Relaxed structures from a DFT study of Mn on Mg's site in MgAl2O4 (Fd-3m)

They can include metastable forms and reference structures, such as a clean host or a free molecule. Learned potentials proposed many of the starting structures, and made any amorphous part.

A periodic cell (Al24Mg11MnO48, net moment 5 μB), relaxed in DD-RSH-CAM with forces of up to 0.15 eV/Å left:
84
Lattice="-8.0847 -4.0424 4.0424 -4.0424 4.0424 8.0847 -4.0424 8.0847 -4.0424" pbc="T T T"
Al -4.05 6.054 -2.015
Al -6.074 8.076 -2.016
O -5.961 6.166 -1.903
O -9.957 3.895 -0.151
O -4.162 6.165 -0.104
O -5.96 7.963 -0.106
Al -2.031 2.027 -0.009
Al -8.073 4.032 -0.01
Al -6.065 6.059 0.001
O -3.929 1.907 0.11
O -6.177 4.151 0.113
O -7.971 5.943 0.116
Mg -7.064 1.009 1.004
Mn -11.115 5.05 1.008
Mg -7.075 9.097 1.004
O -3.93 0.111 1.906
O -10.223 1.908 1.9
O -2.135 1.904 1.904
O -7.969 4.155 1.904
O -6.177 5.946 1.908
Al -4.041 2.019 2.018
Al -6.062 4.039 2.02
Al -8.074 6.069 2.027
Al -10.096 8.093 2.026
O -8.201 -0.103 2.12
O -5.946 2.134 2.133
O -4.156 3.925 2.135
O -8.186 7.981 2.137
O -12.273 3.895 2.166
O -9.959 6.208 2.164
Mg -5.054 -1.016 3.034
Mg -9.098 3.032 3.025
Mg -5.053 7.075 3.029
O -8.23 -1.876 3.892
O -10.003 -0.103 3.921
O -4.157 2.136 3.923
O -5.947 3.925 3.925
O -8.186 6.181 3.936
O -9.986 7.981 3.936
Al -8.091 0.01 4.032
Al -6.062 2.021 4.039
Al -12.132 4.032 4.049
Al -4.041 4.041 4.039
Al -10.095 6.069 4.048
Al -8.083 8.086 4.04
O -6.178 0.114 4.155
O -7.97 1.908 4.152
O -10.219 4.155 4.153
O -12.006 5.943 4.152
O -6.176 8.201 4.152
O -7.965 9.993 4.158
Mg -7.072 5.046 5.05
Mg -11.118 9.097 5.047
Mg -11.118 1.009 5.058
O -7.967 0.114 5.945
O -6.176 1.908 5.947
O -12.009 4.151 5.946
O -3.925 4.156 5.946
O -10.214 5.946 5.945
O -7.97 8.201 5.946
Al -14.138 8.076 6.049
Al -8.084 2.021 6.06
Al -10.102 4.039 6.06
Al -12.122 6.059 6.058
Al -6.064 8.087 6.058
O -9.989 2.134 6.176
O -8.197 3.925 6.176
O -14.025 6.166 6.161
O -5.959 6.181 6.164
O -12.228 7.963 6.162
Mg -9.089 -1.016 7.069
Mg -5.048 3.033 7.075
Mg -9.094 7.075 7.069
O -8.199 2.136 7.966
O -9.987 3.925 7.966
O -12.226 6.165 7.961
Al -10.104 2.019 8.081
Al -8.083 4.041 8.082
Al -14.138 6.054 8.073
O -10.217 0.111 8.193
O -12.012 1.906 8.193
O -6.177 4.156 8.198
O -10.219 1.904 9.988
Al -12.132 2.027 10.092

A periodic cell (Al24Mg11MnO48, charge -1, net moment 4 μB), relaxed in DD-RSH-CAM:
84
Lattice="-8.0847 -4.0424 4.0424 -4.0424 4.0424 8.0847 -4.0424 8.0847 -4.0424" pbc="T T T"
Al -4.054 6.033 -2.007
Al -6.079 8.072 -2.014
O -5.979 6.145 -1.892
O -9.975 3.913 -0.134
O -4.171 6.145 -0.082
O -5.962 7.957 -0.099
Al -2.026 2.022 -0.012
Al -8.103 4.048 0.007
Al -6.069 6.052 0.004
O -3.946 1.892 0.091
O -6.182 4.148 0.122
O -7.964 5.951 0.122
Mg -7.064 1.009 0.995
Mg -7.065 9.113 1.002
Mn -11.258 5.194 1.146
O -3.952 0.085 1.897
O -10.222 1.899 1.911
O -2.229 1.892 1.896
O -7.958 4.156 1.914
O -6.174 5.948 1.917
Al -4.064 2.006 2.009
Al -6.063 4.039 2.02
Al -8.056 6.076 2.033
O -8.205 -0.092 2.096
O -5.951 2.13 2.125
O -4.167 3.921 2.123
O -8.169 8.002 2.146
O -12.285 3.814 2.181
O -9.878 6.223 2.177
Mg -5.066 -1.038 3.036
Mg -9.106 3.042 3.013
Mg -5.053 7.072 3.037
O -8.231 -1.873 3.801
O -9.998 -0.107 3.915
O -4.166 2.125 3.918
O -5.942 3.929 3.918
O -9.981 7.984 3.939
Al -8.085 0.01 4.028
Al -6.06 2.026 4.036
Al -4.016 4.021 4.02
O -8.172 6.195 3.952
Al -8.076 8.094 4.042
O -6.174 0.116 4.146
O -7.959 1.931 4.127
Al -12.134 4.034 4.059
Al -10.101 6.07 4.055
O -10.216 4.154 4.158
O -12.005 5.94 4.246
O -6.173 8.206 4.154
O -7.974 9.988 4.162
Mg -7.071 5.044 5.044
Mg -11.133 9.087 5.044
Mg -11.107 0.998 5.067
O -7.957 0.208 5.934
O -6.15 1.933 5.937
O -3.919 4.148 5.916
Al -8.071 2.043 6.047
O -12.004 4.134 5.97
O -10.199 5.938 5.968
O -7.972 8.198 5.954
Al -6.053 0.017 6.066
Al -10.104 4.039 6.064
Al -12.122 6.058 6.084
O -5.969 6.187 6.14
Al -14.137 8.074 6.057
O -9.984 2.142 6.165
O -8.193 3.928 6.168
O -14.03 6.168 6.185
O -12.229 7.967 6.185
Mg -8.989 -1.117 6.965
Mg -5.027 3.046 7.077
Mg -9.097 7.079 7.074
O -8.188 2.143 7.959
O -9.989 3.918 7.963
O -12.234 6.173 7.974
Al -10.084 1.994 8.062
Al -8.088 4.035 8.08
Al -14.155 6.084 8.091
O -10.192 0.086 8.165
O -12 1.893 8.176
O -6.178 4.152 8.192
O -10.212 1.897 9.959
Al -12.129 2.024 10.062
Al -14.145 4.045 10.093

A periodic cell (Al24Mg11MnO48, charge +5, net moment 4 μB), relaxed in DD-RSH-CAM with forces of up to 0.16 eV/Å left:
84
Lattice="-8.0847 -4.0424 4.0424 -4.0424 4.0424 8.0847 -4.0424 8.0847 -4.0424" pbc="T T T"
Al -4.019 5.923 -2.049
O -5.879 6.23 -1.951
O -4.115 6.237 -0.193
O -5.881 8.007 -0.168
Al -2.083 2.031 0.045
O -10.135 4.079 0.028
Al -8.013 4.074 -0.007
Al -6.034 6.099 -0.038
O -6.152 4.176 0.076
O -7.949 5.965 0.081
O -3.941 1.94 0.151
Mn -11.117 5.058 1.004
Mg -7.065 9.08 1.019
Mg -7.112 1.004 1.057
O -3.939 0.1 1.902
O -10.219 1.841 1.902
O -2.162 1.921 1.92
Al -6.142 4.033 1.927
O -7.981 4.181 1.866
O -6.152 5.954 1.851
Al -2.096 0.02 2.016
O -12.093 4.088 1.979
O -10.159 6.048 1.979
Al -7.999 6.074 1.969
Al -4.073 1.938 2.06
O -5.947 2.141 2.108
O -8.269 7.923 2.099
O -8.167 -0.189 2.19
O -4.194 3.953 2.178
Mg -5.083 -1.017 3.017
Mg -9.127 3.063 2.985
Mg -5.044 7.019 3.021
O -5.844 3.978 3.801
O -4.158 2.123 3.932
O -8.271 6.137 3.851
O -10.048 7.927 3.885
O -9.935 -0.158 3.964
Al -8.067 0.114 4.049
Al -6.045 2.015 4.003
Al -8.107 8.027 4.019
O -8.061 -2.038 4.079
O -7.959 1.977 4.108
Al -3.987 3.984 4.135
O -6.193 0.142 4.159
Al -12.115 4.069 4.154
O -10.238 4.169 4.163
O -12.02 5.951 4.206
Al -10.139 6.054 4.151
O -6.182 8.1 4.161
O -7.966 9.927 4.157
Mg -11.055 1.096 4.966
Mg -7.062 5.104 5.029
Mg -11.09 9.064 5.131
O -7.972 0.189 5.946
O -6.198 1.987 5.934
O -7.965 8.115 5.94
Al -8.098 2.1 5.97
Al -10.086 4.036 6.037
O -3.913 4.137 5.969
O -12 4.153 6.014
O -10.239 5.935 6.011
Al -6.09 0.133 6.051
Al -12.149 6.061 6.119
Al -6.047 8.017 6.073
O -9.983 2.149 6.162
O -8.186 3.973 6.165
O -5.887 6.126 6.249
O -12.296 7.989 6.239
O -14.064 6.207 6.254
Mg -9.063 -1.019 7.058
Mg -5.039 3.028 7.105
Mg -9.096 7.052 7.084
O -8.265 2.216 7.987
O -9.892 3.828 8.008
O -12.298 6.218 8.024
Al -10.182 1.937 8.051
Al -8.014 4.137 8.06
Al -14.163 5.905 8.103
O -10.212 0.081 8.18
O -12.01 1.866 8.186
O -6.169 4.182 8.216
O -10.231 1.869 9.976
Al -12.104 1.99 10.039
Al -10.109 -0.004 10.05

A periodic cell (Al24Mg11MnO48, charge +5, net moment 2 μB), relaxed in HSE06 with forces of up to 0.14 eV/Å left:
84
Lattice="-8.0847 -4.0424 4.0424 -4.0424 4.0424 8.0847 -4.0424 8.0847 -4.0424" pbc="T T T"
Al -4.021 5.93 -2.044
O -5.886 6.229 -1.957
O -4.114 6.228 -0.182
O -5.886 8.01 -0.16
Al -2.08 2.025 0.039
O -10.129 4.076 0.026
Al -8.013 4.073 -0.007
Al -6.038 6.096 -0.038
O -3.944 1.942 0.141
O -6.147 4.177 0.062
O -7.959 5.97 0.079
Mg -7.112 1.006 1.048
Mn -11.116 5.056 1.006
Mg -7.063 9.081 1.02
O -3.946 0.102 1.907
O -10.215 1.851 1.908
O -2.147 1.927 1.92
Al -6.125 4.035 1.921
O -7.986 4.175 1.874
O -6.145 5.958 1.857
Al -2.095 0.021 2.018
O -12.096 4.084 1.982
O -10.154 6.048 1.983
Al -8 6.071 1.971
Al -4.066 1.962 2.052
O -5.955 2.141 2.11
O -8.261 7.928 2.098
O -8.164 -0.182 2.186
O -4.197 3.946 2.179
Mg -5.08 -1.013 3.017
Mg -9.125 3.059 2.987
Mg -5.042 7.021 3.021
O -5.874 3.973 3.831
O -4.158 2.122 3.938
O -8.268 6.135 3.855
O -10.049 7.933 3.889
O -9.942 -0.157 3.968
Al -8.071 0.107 4.05
Al -6.046 2.001 4.006
Al -8.104 8.034 4.021
O -8.061 -2.033 4.075
O -7.96 1.981 4.11
Al -3.976 3.989 4.115
Al -12.115 4.062 4.148
O -10.233 4.165 4.149
Al -10.138 6.054 4.144
O -6.192 0.127 4.157
O -12.023 5.953 4.197
O -6.179 8.097 4.158
O -7.969 9.939 4.154
Mg -11.091 1.056 5.003
Mg -7.071 5.114 5.038
Mg -11.108 9.083 5.107
O -6.191 1.989 5.937
O -7.966 8.113 5.942
O -7.972 0.177 5.953
Al -8.098 2.092 5.988
Al -10.089 4.034 6.028
O -3.917 4.135 5.969
O -12.003 4.153 6.019
O -10.238 5.937 6.014
Al -6.084 0.123 6.053
Al -12.149 6.064 6.114
Al -6.048 8.023 6.073
O -9.991 2.143 6.163
O -8.186 3.976 6.168
O -5.89 6.124 6.24
O -14.066 6.202 6.247
O -12.29 7.994 6.23
Mg -9.059 -1.019 7.057
Mg -5.035 3.029 7.105
Mg -9.095 7.055 7.081
O -8.248 2.204 7.981
O -9.918 3.857 7.998
O -12.293 6.216 8.024
Al -10.164 1.939 8.053
Al -8.015 4.125 8.066
Al -14.161 5.913 8.103
O -10.195 0.075 8.177
O -12.011 1.872 8.179
O -6.156 4.174 8.214
Al -10.109 -0.005 10.05
O -10.222 1.877 9.984
Al -12.102 1.99 10.039
